{"formula": "ZnCu₇", "sg": "P2/m, #10", "xc": "PBEsol", "density of states at the Fermi level [states/eV per atom]": 0.296}
{"formula": "Sn₂CaO₅", "sg": "Cmcm, #63", "xc": "SevenNet-l3i5 (machine-learned potential)", "E_form [eV per atom]": -1.97}
{"formula": "ordered Zr₀.₅Ti₀.₅O₂", "sg": "Cmmm, #65", "case": "uniaxial strain ε = -0.75% along [001]", "xc": "rigid-ion Morse (force field)", "E_strain [meV per atom]": 0.699, "σ (uniaxial, tension positive) [GPa]": -2.578}
{"formula": "AlGaInSb₃", "sg": "P3m1, #156", "case": "ε_biax = +1.5% in the (0001) plane, all other strains zero", "xc": "r²SCAN", "theoretical Eg [eV]": 0.00}
{"formula": "SiC", "sg": "Imm2", "xc": "optB88-vdW", "DOS near EF (about ±0.2 eV) [states/eV per atom]": 0.197}
{"formula": "BiSeI", "sg": "Pnma", "expt.": "band gap 1.29 eV (powder, diffuse reflectance)", "xc": "PBE+D3(BJ)", "theoretical Eg [eV]": 1.45}
{"formula": "ordered CdS₀.₅Se₀.₅", "sg": "P4̄m2, #115", "xc": "LAK", "V/N [Å3/atom]": 28.4}
{"formula": "Ga₅InN₆", "sg": "P3m1, #156", "case": "biaxial ε∥ = -1.5%, (0001) plane", "xc": "PET-OMat-S (machine-learned potential)", "V/N [Å3/atom]": 12.2}
{"formula": "wurtzite cadmium(II) selenide", "sg": "P6₃mc, #186", "case": "uniaxial [0001] strain of +2%, laterally clamped", "xc": "PET-OMat-S (machine-learned potential)", "E_strain [meV per atom]": 2.707, "σ (uniaxial, tension positive) [GPa]": 1.424}
{"formula": "CuPt-ordered InGaSb2", "sg": "R3m", "xc": "PBEsol", "V/N [Å3/atom]": 31.4}
{"formula": "VW₃S₈", "sg": "Pmm2, #25", "xc": "PBE+D3(BJ)", "V/N [Å3/atom]": 17.1}
{"formula": "ordered Sc₀.₅Al₀.₅N", "sg": "P4/mmm, #123", "case": "biaxial ε∥ = -1.6%, (110) plane", "xc": "LDA", "theoretical minimum direct band gap [eV]": 0.403}
{"formula": "TiSnPb₂O₆", "sg": "P4mm, #99", "case": "ε_biax = -4.5% in the (001) plane, all other strains zero", "xc": "HSEsol", "theoretical Eg [eV]": 3.39}
{"formula": "L10 GaTi", "xc": "LDA", "min. optical phonon freq. at Γ (imag. as negative) [cm⁻¹]": 201.6}
{"formula": "Fe₄NiMgO₈", "sg": "F4̄3m, #216", "xc": "rigid-ion Morse (force field)", "bulk modulus B0 [GPa]": 186}
{"formula": "ordered Ta₀.₅Nb₀.₅C", "sg": "P6̄, #174", "case": "biaxial ε∥ = -1.5%, (0001) plane", "xc": "SevenNet-0 (machine-learned potential)", "V/N [Å3/atom]": 12.1}